DFT results

We ran r2SCAN on B4Ir3Ti (P6_3/m) and found that its magnetic moment is 0.00 μB per atom.

When Y3Si5/Si (1/3 Al in plane 2, doping 1 × 10²⁰ cm⁻³) is calculated with PBE, the electron barrier is 0.461 eV, the work of separation is 2.68 J/m², the Fermi level's depth in the slab's own bands is 0.00 eV and the log10 of the p-type contact resistivity is -8.59 Ω cm².

We ran r2SCAN+rVV10 on BaCuGe (P6_3/mmc) and found that its formation energy is -0.41 eV per atom.

We ran HSE06 on gamma-CuI (F-43m) and found that its theoretical least direct gap is 2.72 eV. Experiment gives it a band gap of 3.12 eV (γ, zincblende, 0 K, direct).

We ran HSE06+D3 on In2MgSe4 (R3m) and found that its theoretical band gap is 1.11 eV.

We ran PBE on AsHgInSe (P-4m2) and found that its magnetic moment is 0.00 μB per atom.

We ran r2SCAN on AlGaPd2 (P2_1) and found that its formation energy is -0.79 eV per atom.

We ran r2SCAN on ScMg2 (Cmmm) and found that its magnetic moment is 0.00 μB per atom.

When PbPd2Tb2 (P4/mbm) is calculated with r2SCAN, the volume is 22.5 Å³ per atom. In experiments on it, the volume is 22.15 Å³/atom (diffraction).

We ran r2SCAN+rVV10 on the (100) surface of YPdPb (F-43m) and found that its surface energy is 1.24 J/m².

When a (001)-oriented surface of As4CsLaRh4 (P4/mmm) is calculated with r2SCAN+rVV10, the surface energy is 0.48 J/m².

When (111)-oriented silicon with 66.7% As and 33.3% H surface coverage at −1% strain is calculated with LDA, the grafting energy is -0.286 eV per site, the ionisation potential is 5.05 eV and the electron affinity is 4.67 eV.